How well do first-principles methods describe Rb4B9Se9 (P-1)?

Volume: calculated: r²SCAN 25.38 Å³/atom | lab: 24.84 Å³/atom (diffraction)